PET-MAD-S 1.6 (machine-learned potential) gives body-centered cubic molybdenum(111) surface (slab thickness = 9.9 Å) a surface energy γ of 3.24 J/m^2. When Mo (bcc, Im-3m) is measured, the mean surface energy is 2.2 J/m².
HSE06@PBE gives Bi2Sb2Se3Te3(010) surface (Cm) (slab thickness = 4.2 Å) a conduction band minimum below the vacuum level of 3.25 eV.
PBE gives O substituting for N (site 3 of 4) in InGa2N3 (R3) (16.7% O) a lattice parameter a of 5.852 angstrom, a c-axis length of 16.42 angstrom, an average nearest-neighbor distance at the 4-coordinate dopant site of 2.155 angstrom and a per-atom volume change ΔV/V0 of 2.952 %.
PET-OMAD-S (machine-learned potential) predicts that ZrNb2 (Fmmm) has an average volume per atom of 18.9 Å³/atom.
PBE predicts that rutile vanadium dioxide(001) surface (slab thickness = 7.1 Å) has a work function of 4.82 eV. Measurements on VO2 (P21/c) find a work function of 4.81 eV.
PBE predicts that C54-titanium disilicide has a lattice parameter a of 4.807 angstrom, a cell length b of 8.268 angstrom, a c-axis length of 8.557 angstrom, a volumetric mass density of 4.064 g/cc, an average nearest-neighbor distance of 2.541 angstrom and a shortest interatomic distance d_min of 2.533 angstrom. In experiments on TiSi2 (Fddd), a = 4.8, b = 8.27, c = 8.55 Å (quoted from Rosenkranz and Frommeyer, on the paper's own axes) and the density is 4.13 g/cm³ (pycnometry).
PBEsol predicts that AlIn2Ga2Sb5 (P1) has a ΔH_mix relative to In3Ga2Sb5 (C2) and Al3Ga2Sb5 (C2) of 0.922 meV per atom.
PBE predicts that the neutral V(Cu) defect in Rh-Cu-Al compound RhCuAl4 (I422) (24-atom supercell) has an average outward displacement of the defect's nearest neighbors of -0.039 angstrom and a largest displacement of a host atom of 0.046 angstrom.
PBE gives a thin (100)-oriented layer of LiBeAs (lithium beryllium arsenide) (thickness t ≈ 9 Å (ordered-cell indices), Zn substitution at the outermost Li sites) an average DOS within approximately ±0.2 eV of the Fermi level of 0.156 states/eV per atom.
r2SCAN predicts that GeSi3(001) surface (P2/m) (6.7 Å film with H-terminated surfaces) has a theoretical electronic band gap of 1.27 eV.
r2SCAN gives a neutral Te vacancy (next to 1 Mo and 2 Re) in MoReS2Te2 (Imm2) (24-atom cell, from the pure elements) a defect formation enthalpy ΔHf of 2.14 eV.
PBE gives a (010)-oriented surface of NbMnB2 (niobium manganese boride) (Amm2) (slab thickness = 4.8 Å) a surface energy γ of 3.34 J/m^2.
PBEsol predicts that Mg substituting for Zn in ZnTiO3 (P-1) (1 in 6) has a substitution energy of -3.03 eV.
PBEsol predicts that Hf3TiC4 (hafnium titanium carbide) (Pmmm) has an average DOS within approximately ±0.4 eV of the Fermi level of 0.149 states/eV per atom.
HSE06 gives a (11-20)-oriented surface of ScGaN2 (scandium gallium nitride) (P3m1) (slab thickness = 5.1 Å) a theoretical electronic band gap of 2.53 eV.
PBEsol predicts that a (11-20)-oriented surface of Co-Ni-Cu compound CoNiCu (P3m1) (slab thickness = 6.2 Å) has a surface energy γ of 2.50 J/m^2.
PBEsol gives a neutral Se vacancy in a sheet of GaSe (64-atom cell) a valence band maximum below the vacuum level of 5.55 eV.
PBEsol gives a thin (10-10)-oriented layer of NbN (niobium nitride) (t ≈ 10 Å, outermost Nb atoms replaced with Hf) an average nearest-neighbor distance of 2.158 angstrom, a z_max − z_min of the atomic positions of 9.114 angstrom and a distance from a substituted site to the nearest host atom in the film of 2.141 angstrom.
LDA predicts that a nanosheet of MoSeTe (R3m) (4-layer-thick film) (remark: doubtful) has a work function of 5.41 eV.
PBEsol predicts that rock-salt niobium carbide has a theoretical electronic band gap of 0.00 eV. When it is measured, the band gap is 0 eV (a metal, no gap).
PET-OMAD-S+D3(BJ) (machine-learned potential) gives a nanosheet of BiSbTe3 (C2/m) (layer count 1) a cleaving energy of 0.74 J/m^2.
HSE06 gives Mg substituting for Sc in ScGaAl2N4 (Pm) (under +3% of biaxial strain in the (010) plane ({11-20} on the underlying hexagonal axes), 1 in 4) a theoretical maximum gap around the Fermi energy of 2.999 eV, a theoretical E_LUMO − E_HOMO of 0.889 eV, a total spin moment ms of the cell of 1 Bohr magnetons and a largest local spin magnetic moment μ_spin of 0.335 Bohr magnetons.
r2SCAN+D3(BJ)-ATM gives Sn2SiGeO8 (P1) a theoretical electronic band gap of 3.38 eV.
LDA predicts that a nanosheet of alpha-tin monoxide (P4/nmm) (3-layer-thick film) has a valence band maximum below the vacuum level of 4.61 eV. In the lab, SnO (P4/nmm) shows an ionisation energy of 4.65 eV (film, p-type, measured in air, photoelectron spectroscopy in air).